According to vdW-DF3-opt1, In5GaNAs5 (P1) has a calculated highest occupied to lowest unoccupied eigenvalue gap of 0.000 eV.
According to r²SCAN, La5GeSe4 (I4/m) has a cell length a of 9.734 Å and a lattice parameter c of 6.140 Å.
According to PET-OMAD-S (machine-learned potential), ScAlGe (C2/m) has a Hill-averaged shear modulus G_H of 46.30 GPa, a Hill-averaged Young's modulus of 118.1 GPa, a ν_H of 0.276, a longitudinal sound velocity v_l (polycrystalline) of 5.748 km/s, a transverse acoustic velocity v_T in polycrystalline form of 3.199 km/s and a Debye temperature from elastic constants of 407.1 K.
According to r2SCAN+SOC, YRhAl4Ge2 (R-3m) has an average DOS within approximately ±0.4 eV of the Fermi level of 0.243 states/eV per atom.
According to WC, a film, in (001) orientation, of CeSbTe (~9 Å thick) has a workfunction of 4.49 eV.
At the MACE-MPA-0 (machine-learned potential) level, the neutral V_Ge defect in BaAuGe (P6_3/mmc) (supercell size: 24 atoms, reference: pure elements) shows a defect formation enthalpy ΔH_f of 0.85 eV.
According to r²SCAN, the Na_Ge defect in GeS2 (I-42d) (sublattice concentration 1/10) has a ΔE_sub of 1.65 eV.
According to r²SCAN, the Pb_Sn defect in Sr2Pt4Ga3Sn (P-4m2) (sublattice concentration 1/4) has an average DOS within approximately ±0.4 eV of the Fermi level of 0.454 states/eV per atom.
At the HSE06 level, the neutral V_C defect (next to 6 Hf) in Hf3TiC2N2 (P4/mmm) (supercell of 32 atoms) shows an average DOS within approximately ±0.4 eV of the Fermi level of 0.264 states/eV per atom.
At the N12 level, AgCu2Zn3 (P4/mmm) (remark: doubtful: it includes the strain energy of another functional's geometry) shows a formation energy per atom of -0.08 eV atom⁻¹.
Measurements on bulk Co3B (Pnma) find a band gap of 0 eV (a metal, no gap). At the PBEsol level, the Co3B (100) surface (Pnma) (12.7 Å thick film) shows a calculated bandgap energy of 0.00 eV.
At the r²SCAN level, the Ge_C defect (next to 1 Mo and 3 Si) in WMoSi3C5 (R3m) (sublattice concentration 1/20) shows a cell length a of 3.118 Å, a lattice parameter c of 41.70 Å, a doped-site bond distance d_avg, averaged over the 4 nearest neighbours of 2.288 Å and an atomic volume change ΔΩ/Ω_0 of 3.016 %.
At the r2SCAN+D3(BJ)-ATM level, a neutral Ga interstitial in GaBAs2 (I-42d) (64-atom cell) shows a calculated maximum gap around the Fermi energy of 0.611 eV and a calculated highest occupied to lowest unoccupied eigenvalue gap of 0.000 eV.
According to r2SCAN+D3(BJ), the Te_I defect (next to 1 Li and 2 Sc) in LiScI4 (C2/m) (sublattice concentration 1/24) has a ΔE_sub of 1.95 eV.
Experiment gives undoped NaBiTi2O6 (alloy, R3c) a band gap of 3.26 eV (diffuse reflectance). At the HSE06 level, the neutral V_Ti defect in NaBiTi2O6 (P4mm) (supercell of 40 atoms) shows a calculated maximum gap around the Fermi energy of 3.920 eV and a calculated highest occupied to lowest unoccupied eigenvalue gap of 3.920 eV.
According to r²SCAN, the α-Ga2O3 (0001) surface (4.5 Å thick film) has an E_surf of 1.34 J/m².